crystal & space group & case & theory & remark & result & experiment \\
\hline
3R-molybdenum(IV) selenide & - & [0001] axis strained by +2%, remaining dimensions unchanged & HSE06+D3 & - & theoretical smallest direct gap 2.042 eV; hole mass (harmonic mean over directions) 0.938 m_e & MoSe2 (P63/mmc): hole mass = 0.6 m_e (monolayer, 80 K, micro-ARPES); unstrained MoSe2 (P63/mmc): smallest direct gap = 1.54 eV (spectroscopic ellipsometry) \\
HfS₆Sn₂ & P3̄1m & - & DFT-LDA & - & theoretical smallest direct gap 0.663 eV & - \\
Ba2SnI6 & R-3m & on the lattice of Sr2SnI6 & HSE06 hybrid DFT & - & theoretical smallest direct gap 2.737 eV & - \\
RhC₆N₆H₃ & P3̄1m & at the lattice parameters of CoC₆N₆H₃ & revTPSS & - & theoretical smallest direct gap 6.027 eV & - \\
BiNbO₄ (bismuth orthoniobate) & C2/c & - & TASK & - & theoretical smallest direct gap 3.567 eV & BiNbO4 (P-1): optical gap = 3.36 eV (at an unstated temperature, by diffuse reflectance, on a polycrystal) \\
MoO3 & Cmcm & -1% uniaxial strain along [010] & BEEF-vdW & doubtful: it relaxed to a cell whose proportions differ from the given one's by over 8% & theoretical smallest direct gap 0.974 eV & MoO3 (orthorhombic alpha-MoO3, Pnma): smallest direct gap = 3.2 eV (nanostructure, diffuse reflectance spectroscopy) \\
Al₄As₃CdSbSe & Pm & - & PBE0-1/3 & - & theoretical smallest direct gap 2.818 eV & - \\
Mo₃O₁₆WZr₂ & P1 & +1% (001) biaxial strain & SCAN+rVV10 & - & theoretical smallest direct gap 3.391 eV & - \\
BiCuHf2N4 & Cmcm & - & HISS & - & theoretical smallest direct gap 1.651 eV & - \\
HgBr2 & Cmc21 & at 1.5 GPa & r²SCAN+D3(BJ) & doubtful & theoretical smallest direct gap 2.353 eV & HgBr2 (Cmc21) at ambient pressure: band gap = 3.5 eV (end member of Hg(Br,I)2 series) \\
C5H8O3S2 & P21/c & at 2 GPa & DD-r²SCANH & - & theoretical smallest direct gap 5.644 eV & - \\
velikite (Cu₂HgS₄Sn) & - & [100] axis strained by -4.5%, remaining dimensions unchanged & GAM & doubtful: the gap is so narrow that the bands may be crossed or inverted & theoretical smallest direct gap 0.144 eV & unstrained Cu2HgS4Sn (I-42m): band gap = 0.9 eV (powder, diffuse reflectance) \\
Pb3Si3N8 & P-6 & on the lattice of Ge3Si3N8 & DFT (PBEsol) & doubtful: the gap is so narrow that the bands may be crossed or inverted & theoretical smallest direct gap 0.145 eV & - \\
Fe4TiSi3 & P4/mmm & +2% biaxial strain in the (001) plane & sX-LDA & - & theoretical smallest direct gap 0.241 eV & - \\
H₂La₂STe & P3̄m1 & +1% strain applied along the [11̄00] axis & GW (G0W0@r²SCAN) & - & theoretical smallest direct gap 3.027 eV & - \\
Rb2Si2Se5 & C2/c & -3.6% biaxial strain in the (001) plane & HSE06 hybrid DFT & - & theoretical smallest direct gap 3.519 eV & - \\
BeMg₃S₃Te & Amm2 & - & PBEsol0 & - & theoretical smallest direct gap 3.602 eV; median energy of the optical transitions 7.912 eV & - \\
BSe (boron monoselenide) & R3̄m & under 1 GPa & r²SCAN+D4 & - & theoretical smallest direct gap 3.224 eV & - \\
BGaIn₂P₄ & I4̄2m & at the lattice parameters of In₂GaBAs₄ & MS1 & - & theoretical smallest direct gap 0.692 eV & - \\
Ag₃PS₄ (silver tetrathiophosphate) & Pmn2₁ & -1.2% strain applied along the [010] axis & PBEsol+D3 & - & theoretical smallest direct gap 1.237 eV & unstrained Ag3PS4 (Pmn21): band gap = 2.43 eV (powder, diffuse reflectance) \\
Al₃B₂Sb₅ & I4̄m2 & - & SCAN & - & theoretical smallest direct gap 0.372 eV & - \\
SiTe (silicon monotelluride) & C2 & [100] axis strained by +1%, remaining dimensions unchanged & HSE06+D3 & - & theoretical smallest direct gap 1.117 eV; energy relative to the unstrained cell 0.751 meV/atom; uniaxial stress, positive in tension 0.382 GPa & - \\
C₂Cl₂FNS & P2₁2₁2₁ & +2.4% (001) biaxial strain & r²SCAN+D3(BJ) & - & theoretical smallest direct gap 4.003 eV & - \\
Cd₂Se₃TeZn₂ & C2 & -1% (001) biaxial strain & GW (G0W0@r²SCAN) & - & theoretical smallest direct gap 1.764 eV & - \\
C₁₂H₁₂Cl₁₂ & P1̄ & - & HSE06 hybrid DFT & - & theoretical smallest direct gap 5.973 eV; hole mass (harmonic mean over directions) 3.097 m_e & - \\
Al₂Ga₆S₃Se₅ & P3m1 & +3% equibiaxial strain in (0001), other strain components zero & vdW-DF-C09 & - & theoretical smallest direct gap 0.907 eV & - \\
SiF₄ (tetrafluorosilane) & C2/c & - & evGW0@PBEsol & - & theoretical smallest direct gap 13.61 eV & - \\
GaAl3P4 & Amm2 & - & GW (G0W0@HSE06) & - & theoretical smallest direct gap 2.604 eV & - \\
Ba₂Bi₂O₇ & C2/m & -3.6% (010) biaxial strain & evGW0@r²SCAN & - & theoretical smallest direct gap 3.469 eV & - \\
C₆H₃Cl₂NO₂ & P2₁/m & under 2 GPa & DSH & - & theoretical smallest direct gap 4.625 eV & - \\
Br₆GaY & Fm3̄m & - & HSE06 hybrid DFT & - & theoretical smallest direct gap 1.982 eV; shear modulus (Hill average) 16.85 GPa; Young's modulus (Hill average) 43.47 GPa; elastic constant C11 78.16 GPa; elastic constant C12 12.70 GPa; elastic constant C44 10.43 GPa & - \\
AsSe2 & C2/m & at 2 GPa & r²SCAN+D3(BJ) & - & theoretical smallest direct gap 0.991 eV & - \\